Formula & Symmetry & System & Method & Remark & Result & experiment \\
\hline
AuSn4Sb3 & Pmn21 & - & DFT-PBEsol & - & lattice parameter a 9.171 Å; b 7.953 Å; c 7.554 Å & - \\
CaAu6Ge2 & P4/mmm & Ga on the Au site (Ga_Au) (12-fold site), 1 in 24 & DFT-r2SCAN & - & lattice parameter a 4.450 Å; c 8.708 Å; ⟨dNN⟩ (dopant site, 12-fold coordination) 2.949 Å; ΔV_atom/V_atom -0.182 % & - \\
TaNb2Ge6 & C222 & - & DFT-r2SCAN & - & lattice parameter a 4.975 Å; b 8.622 Å; c 6.763 Å; mass density 9.187 g/cc; mean nearest-neighbour (NN) spacing 2.664 Å; mean interatomic distance between germanium and its 10 nearest neighbouring atoms 2.792 Å & - \\
Ca4AuAg2In & R-3m & Cd on the Au site (Cd_Au), 1 in 4 & DFT-r2SCAN & - & lattice parameter a 5.256 Å; c 25.73 Å; ⟨dNN⟩ (dopant site, 8-fold coordination) 3.250 Å; ΔV_atom/V_atom 1.248 % & - \\
Pt3SnSeS7 & P1 & P on the S site (P_S) (site 2 of 7), 1 in 28 & r2SCAN+D3(BJ) & - & lattice parameter a 3.604 Å; b 6.236 Å; c 11.16 Å; ⟨dNN⟩ (dopant site, 3-fold coordination) 2.360 Å; ΔV_atom/V_atom -1.691 % & - \\
Sn5Ge9 & Imm2 & Al on the Sn site (Al_Sn) (site 3 of 5), 1 in 10 & DFT-r2SCAN & - & lattice parameter a 4.198 Å; b 4.219 Å; c 42.17 Å; ⟨dNN⟩ (dopant site, 4-fold coordination) 2.493 Å; ΔV_atom/V_atom -1.548 % & - \\
TiAl2 & I41/amd & Li on the Ti site (Li_Ti), 1 in 8 & DFT-r2SCAN & - & lattice parameter a 3.948 Å; c 24.21 Å; ⟨dNN⟩ (dopant site, 12-fold coordination) 2.822 Å; ΔV_atom/V_atom 0.098 % & - \\
La3TiBi5 & P63/mcm & - & DFT-r2SCAN & - & lattice parameter a 9.832 Å; c 6.474 Å; mass density 9.250 g/cc; mean nearest-neighbour (NN) spacing 3.121 Å; mean interatomic distance between titanium and its 8 nearest neighbouring atoms 3.012 Å & a = 9.699, c = 6.464 Å (293 K, X-ray powder diffraction) \\
Y5Ge3 & P63/mcm & Li on the Ge site (Li_Ge), 8.33% Li & DFT-r2SCAN & - & lattice parameter a 8.522 Å; c 6.440 Å; ⟨dNN⟩ (dopant site, 11-fold coordination) 3.258 Å; ΔV_atom/V_atom 0.968 % & - \\
Ti6MoCu & I4/mmm & - & DFT-r2SCAN & - & lattice parameter a 4.321 Å; c 13.77 Å; mass density 5.772 g/cc; mean nearest-neighbour (NN) spacing 2.707 Å; shortest interatomic distance 2.672 Å & - \\
Sr2CuO3 & Immm & - & DFT-r2SCAN & - & lattice parameter a 3.510 Å; b 3.927 Å; c 12.60 Å & a = 3.503, b = 3.916, c = 12.716 Å (diffraction, on the paper's own axes) \\
La2Pt4ZnGa3 & P-4m2 & - & DFT-r2SCAN & - & lattice parameter a 4.277 Å; c 10.62 Å & - \\
ordered In0.75Ga0.25Te0.25Se0.75 & Cm & Br on the Te site (Br_Te) (next to 3 In), 1 in 6 & r2SCAN+D3(BJ) & - & lattice parameter a 6.967 Å; b 4.022 Å; c 33.90 Å; ⟨dNN⟩ (dopant site, 3-fold coordination) 2.815 Å; ΔV_atom/V_atom -0.574 % & - \\
CeC3O6H3 & R3m & - & DFT-PBEsol & - & lattice parameter a 10.64 Å; c 4.066 Å & a = 10.706, c = 4.12 Å (296 K, diffraction) \\
Y4PtSe2S & P2/m & Hf on the Y site (Hf_Y) (next to 2 Pt, 1 S and 3 Se), 1 in 16 & DFT-r2SCAN & - & lattice parameter a 7.068 Å; b 3.960 Å; c 7.112 Å; ⟨dNN⟩ (dopant site, 6-fold coordination) 2.783 Å; ΔV_atom/V_atom -0.909 % & - \\
ordered PbSe0.5Te0.5 & P4/mmm & P on the Se site (P_Se) (site 1 of 2), 1 in 6 & DFT-r2SCAN & - & lattice parameter a 4.481 Å; c 19.04 Å; ⟨dNN⟩ (dopant site, 6-fold coordination) 3.063 Å; ΔV_atom/V_atom -1.294 % & - \\
ScRhAu2 & P4/mmm & - & DFT-r2SCAN & - & lattice parameter a 3.956 Å; c 4.228 Å & - \\
AgAl3 & Pmmn & - & DFT-r2SCAN & - & lattice parameter a 2.900 Å; b 3.988 Å; c 11.17 Å; mass density 4.855 g/cc; mean nearest-neighbour (NN) spacing 2.762 Å; shortest interatomic distance 2.744 Å & - \\
Zr3NbAl12 & P4mm & Zn on the Al site (Zn_Al) (site 2 of 8), 1 in 24 & DFT-r2SCAN & - & lattice parameter a 3.973 Å; c 17.05 Å; ⟨dNN⟩ (dopant site, 12-fold coordination) 2.837 Å; ΔV_atom/V_atom -0.133 % & - \\
W3O8 & P2/c & Ta substituting for W (site 1 of 2), 16.7% Ta & DFT-r2SCAN & - & lattice parameter a 4.989 Å; b 5.788 Å; c 10.46 Å; ⟨dNN⟩ (dopant site, 6-fold coordination) 2.000 Å; ΔV_atom/V_atom 0.479 % & - \\
Fe6PtNi2 & C2/m & Al on the Pt site (Al_Pt), 1 in 4 & DFT-PBEsol & doubtful: the cells may differ in a second way, such as a distortion that only some of them made, so their differences needn't come from the stated change & lattice parameter a 12.02 Å; b 3.969 Å; c 4.761 Å; ⟨dNN⟩ (dopant site, 12-fold coordination) 2.575 Å; ΔV_atom/V_atom -0.775 % & - \\
TaMo2C2 & C2/m & - & DFT-r2SCAN & - & lattice parameter a 5.292 Å; b 3.055 Å; c 7.601 Å; mass density 11.03 g/cc; mean nearest-neighbour (NN) spacing 2.138 Å; mean interatomic distance between tantalum and its 6 nearest neighbouring atoms 2.210 Å & - \\
MnCo2Ge & Fm-3m & Ag substituting for Ge, 1 in 8 & DFT-r2SCAN & - & lattice parameter a 5.716 Å; ⟨dNN⟩ (dopant site, 8-fold coordination) 2.534 Å; ΔV_atom/V_atom 1.626 % & - \\
PbZrO3 & Imma & Nb on the Zr site (Nb_Zr), 1 in 6 & DFT-r2SCAN & - & lattice parameter a 5.813 Å; b 8.147 Å; c 5.919 Å; ⟨dNN⟩ (dopant site, 6-fold coordination) 2.033 Å; ΔV_atom/V_atom -0.969 % & - \\
CaMgTl2Al & F222 & - & DFT-r2SCAN & - & lattice parameter a 6.341 Å; b 6.348 Å; c 12.65 Å; mass density 6.525 g/cc; mean nearest-neighbour (NN) spacing 2.958 Å; mean interatomic distance between magnesium and its 8 nearest neighbouring atoms 2.999 Å & - \\
AgSnF6 & P-1 & - & DFT-r2SCAN & - & lattice parameter a 5.164 Å; b 5.167 Å; c 5.672 Å & a = 5.204, b = 5.253, c = 5.632 Å (powder, on the paper's own axes) \\
Rb2MoOBr5 & I4mm & vanadium on the Mo site, 1 in 4 & DFT-HSE06 & - & lattice parameter a 7.551 Å; c 10.49 Å; avg. dopant–NN distance 1.555 Å; ΔV_atom/V_atom -0.733 % & - \\
1T-ZrTe2 & - & - & r2SCAN+D3(BJ) & - & lattice parameter a 3.977 Å; c 6.724 Å & a = 3.95, c = 6.63 Å (octahedral coordination) \\
Nb4VC2N3 & P3m1 & - & DFT-r2SCAN & - & lattice parameter a 2.958 Å; c 14.09 Å & - \\
Y2TeS & P63/mmc & Se substituting for S, 1 in 8 & DFT-r2SCAN & - & lattice parameter a 4.069 Å; c 14.01 Å; ⟨dNN⟩ (dopant site, 6-fold coordination) 2.839 Å; ΔV_atom/V_atom 0.793 % & - \\
Cu4Zn3 & R-3 & Al on the Zn site (Al_Zn), 16.7% Al & DFT-r2SCAN & - & lattice parameter a 10.87 Å; c 5.061 Å; ⟨dNN⟩ (dopant site, 8-fold coordination) 2.532 Å; ΔV_atom/V_atom 0.434 % & - \\
2H-YCuO2 & P63/mmc & Pb substituting for Y, 1 in 8 & DFT-r2SCAN & - & lattice parameter a 3.550 Å; c 11.39 Å; ⟨dNN⟩ (dopant site, 6-fold coordination) 2.414 Å; ΔV_atom/V_atom 1.495 % & - \\